Computed values

| Formula | Symmetry | Case | Functional | Result | experiment |
|---|---|---|---|---|---|
| Fe2Co3Ge | P-3m1 | - | MS2 | density of states within about 0.4 eV of the Fermi energy 0.492 states/eV per atom; spin polarisation of the electronic states near the Fermi level -31.90 %; largest local spin magnetic moment μ_spin 3.006 μ_B | - |
| Nb2Ta2S5Se3 | P3m1 | at 3 GPa | LDA | density of states within about 0.4 eV of the Fermi energy 0.501 states/eV per atom | - |
| MnSnS4 | P2/m | NM calculation | BEEF-vdW | density of states within about 0.4 eV of the Fermi energy 1.011 states/eV per atom | - |
| CoPd4In3 | P2/m | under biaxial strain of +1.6% in the (001) plane | HSE06 | density of states within about 0.4 eV of the Fermi energy 0.266 states/eV per atom; largest local spin magnetic moment μ_spin 1.985 μ_B | - |
| Mo6Al7 | R-3m | - | PBEsol | density of states within about 0.4 eV of the Fermi energy 0.565 states/eV per atom | - |
| Pt6Te5S | R32 | - | r²SCAN | density of states within about 0.4 eV of the Fermi energy 0.536 states/eV per atom | - |
| W4Cr9 | R-3m | under biaxial strain of -1.6% in the (0001) plane | r²SCAN | density of states within about 0.4 eV of the Fermi energy 1.008 states/eV per atom; average in-plane stress (tensile positive) -9.070 GPa | - |
| WNbSeTe3 | P3m1 | shear strain of +2.25% between the [1-100] and [11-20] directions | r²SCAN | density of states within about 0.4 eV of the Fermi energy 0.461 states/eV per atom | - |
| wolframite-type FeWO4 | - | under biaxial strain of +0.75% in the (001) plane | r²SCAN | density of states within about 0.4 eV of the Fermi energy 0.399 states/eV per atom; spin polarisation of the electronic states near the Fermi level -99.37 %; largest local spin magnetic moment μ_spin 3.703 μ_B; E_strained − E_unstrained 0.797 meV/atom; average in-plane stress (tensile positive) 2.019 GPa | FeWO4 (P2/c): ordered moment 4.75 μB (for Fe, at 30 K, by neutron diffraction, on a powder) |
| Sc6SnTe4S | C2/m | - | HSE06 | density of states within about 0.4 eV of the Fermi energy 0.439 states/eV per atom | - |
| Ru4FeAl3 | P4/mmm | ε_[001] = -0.75%, uniaxial | MS-PBEl | density of states within about 0.4 eV of the Fermi energy 0.568 states/eV per atom; largest local spin magnetic moment μ_spin 2.333 μ_B | - |
| Hf2CN | Pmm2 | - | r2SCAN-L | density of states within about 0.4 eV of the Fermi energy 0.199 states/eV per atom | - |